Simulation summary

According to r2SCAN, chalcopyrite ZnGeP2 in I-42d (-1% biaxial strain in the (001) plane) has a V/N of 19.6 Å^3/atom. As measured, unstrained ZnGeP2 (I-42d) has a volume of 20.05 Å³/atom (diffraction).